AlGa₃S₂Se₄ (space group #8); r²SCAN; atomic volume 27.6 Å3/atom
Ir₂Rh (space group #71); r²SCAN; atomic volume 14.0 Å3/atom
AgAuI2 (space group C2/m); PBEsol; atomic volume 31.7 Å3/atom
SnGeO₂ (space group #99), -4.5% biaxial strain in the (001) plane; LDA; atomic volume 13.8 Å3/atom
Sr₄ZnCdBi₄ (space group #8), +3.6% biaxial strain in the (001) plane; r²SCAN; atomic volume 35.8 Å3/atom
MgZr₂Sn (space group #123); optB86b-vdW; atomic volume 21.4 Å3/atom
Ga₅P₂As₃ (space group #160); GFN1-xTB (tight binding); atomic volume 23.3 Å3/atom
BaScAgS₂Se (space group #63); r²SCAN; atomic volume 24.0 Å3/atom
VP (space group #194), started as wurtzite; PET-MAD-S 1.6 (machine-learned potential); atomic volume 16.5 Å3/atom; vs measured: volume = 13.62 Å³/atom (diffraction)
Rh₂CuAl (space group #225); PBEsol; atomic volume 12.8 Å3/atom
WRu4Al3 (space group I4/mmm), -1.5% uniaxial strain along [100]; MACE-MPA-0 (machine-learned potential); atomic volume 13.9 Å3/atom
LaBiSc2O6 (space group R3); SevenNet-l3i5 (machine-learned potential); atomic volume 13.9 Å3/atom
InGa₅Bi₆ (space group #156); optPBE-vdW; atomic volume 35.1 Å3/atom
ZnHgWO₄ (space group #9); LDA; atomic volume 14.1 Å3/atom
Cu₃AlS₄ (space group #121), +0.75% uniaxial strain along [001]; PET-MAD-S 1.6 (machine-learned potential); atomic volume 17.9 Å3/atom
CdZn₃Se₄ (space group #115), +1.5% biaxial strain in the (110) plane; r²SCAN; atomic volume 24.4 Å3/atom